1. zircon-type LuVO4 (I41/amd, tetragonal), under 6 GPa: DFT-LDA lowest ω_opt(Γ) (< 0 if imaginary) 22.29 cm-1, one-third of the trace of the high-frequency dielectric tensor 4.666, polarization-averaged long-wavelength refractive index 2.160, linear birefringence (e-ray index minus o-ray index) 0.188
2. Cs5AgCl4 (I4/mmm), +0.8% uniaxial strain along [001]: DFT (PBEsol) elastic strain energy 0.229 meV per atom, uniaxial stress (+ tensile, − compressive) 0.211 GPa
3. InAlP2 (I-42d), -3% biaxial strain in the (001) plane: MS-PBEl calculated bandgap 1.97 eV; vs measured: In0.5Al0.5P (zincblende random alloy, F-43m): smallest direct gap = 2.6 eV (film, low-temperature optical absorption)
4. HfRu2Si (hafnium ruthenium silicide) (Fm-3m, cubic): LAK cell volume per atom 14.9 Å³ per atom